DFT results

Formula	Symmetry	Case	Method	Remark	Calculated lowest direct bandgap [eV]	lab value
AlB2P2As	I-4m2	+3% biaxial strain in the (100) plane, other dimensions held	HSE06 hybrid DFT	-	1.457	-
GaScN2	R-3m, #166	uniaxially strained by +1% along [0001]	HSE06 hybrid DFT	-	4.097	-
Al2BAs3	P3m1, #156	1.5 GPa	HSE06 hybrid DFT	-	1.278	-
Zn3MgO4	Cmmm, #65	-	HSE06 hybrid DFT	-	3.124	Zn3MgO4 (alloy, P63mc): band gap = 3.83 eV (film, optical absorption)
wurtzite indium(III) antimonide	-	[0001]–[1-100] shear strain: +3%	HSE06 hybrid DFT	doubtful: the gap is so narrow that the bands may be crossed or inverted	0.146	unstrained InSb (ZnS type, F-43m): band gap = 0.17 eV (298 K)
AuCs5I4	I4/mmm, #139	-	r2SCAN+D3(BJ)	-	3.197	-
InY5N6	P2/m, #10	(010) in-plane biaxial strain of +1.6%	GW (G₀W₀@r2SCAN)	-	1.271	-
Ba3Ca4O7	Immm	-	DFT (PBEsol)	-	2.134	-
SrSeS	Cmcm, #63	-	HSE06+D3	-	1.956	-
HgP2	Pna21, #33	uniaxially strained by +0.75% along [001]	r2SCAN meta-GGA	-	1.594	-
strontium disulfide	I4/mcm, #140	3 GPa	HSE06 hybrid DFT	-	2.931	-
ZrHfS4	P-3m1, #164	(0001) in-plane biaxial strain of +1.5%	r2SCAN+D3(BJ)	-	1.722	-
PbZnP2	I-42d, #122	-	r2SCAN meta-GGA	doubtful: the gap is so narrow that the bands may be crossed or inverted	0.104	-
Zn4CdMgTe6	P3m1, #156	-	HSE06 hybrid DFT	-	1.925	-
YRbSeTe	R3m, #160	-	DFT (PBEsol)	-	2.095	-
FrNa4Br5	Immm	-	PBEsol0	-	5.460	-
CsMgTlF4	I4mm	-	evGW0@r2SCAN	-	7.330	-
ZnCdMg2Te4	Amm2, #38	-	HSE06 hybrid DFT	-	2.300	-
InMn2AgTe4	I-42m, #121	-	r2SCAN meta-GGA	-	1.626	-
PdAs2	C2/c	-	WC	-	0.424	-
SrAg2GeCl6	R3, #146	-	r2SCAN meta-GGA	-	3.472	-
InGaAl2N4	I-4	-	optB86b-vdW	-	2.119	-
argon	Pm-3n, #223	3 GPa	HSE06+D3	-	10.29	Ar (fcc, Fm-3m) at ambient pressure: band gap = 14.15 eV
MgCaSrPAs	Cmc21, #36	1.5 GPa	DD-PBE0	-	2.008	-
cadmium(II) sulfate	Cmcm, #63	using the CaSO4 cell parameters	HSE06 hybrid DFT	-	5.307	-
Hf2BiNaO6	R3, #146	uniaxially strained by +1% along [11-20]	HSE06 hybrid DFT	-	4.495	-
SiC	P-6m2	-1% uniaxial strain along [0001]	GW (G₀W₀@r2SCAN)	-	2.768	unstrained SiC (cubic, F-43m): smallest direct gap = 6.0 eV (300 K)
Ca4SeTe3	Cmmm, #65	uniaxially strained by +1.5% along [010]	HSE12s	-	2.374	-
In4ZnMgO8	F-43m, #216	-	r2SCANh+SOC	-	3.070	-
cadmium tin nitride	I-42d, #122	-	HSE06 hybrid DFT	-	0.647	-
CuRb2Cs3Sb2	R-3m, #166	[0001]–[11-20] shear strain: +3%	DFT (PBEsol)	-	1.341	-
Cd2Pb2SSe3	R3m, #160	-	HSE06 hybrid DFT	-	1.204	-